Ba3Te2O9 (P63/mmc): theory against experiment

### Volume
| source | value | notes |
|---|---|---|
| DFT (r2SCAN) | 15.35 Å³/atom | calculated |
| r2SCAN+rVV10 | 15.05 Å³/atom | calculated |
| experiment | 15.19 Å³/atom | diffraction |